Q: What does BLYP give for BaSrAgBi (No. 216) (at 4 GPa)?
A: The V/N is 33 Å^3/atom.

Q: What does rigid-ion Morse (force field) give for zinc orthosilicate (Zn2SiO4) (No. 164)?
A: The V/N is 10 Å^3/atom.
Experiment gives Zn2SiO4 (R-3) a volume of 12.52 Å³/atom (diffraction).

Q: What does optB88-vdW give for ScGa2AlN4 (No. 115) (-2% (110) biaxial strain)?
A: The V/N is 12 Å^3/atom.

Q: What does DFT-LDA give for RhNi2Al3 (No. 164)?
A: The V/N is 12 Å^3/atom.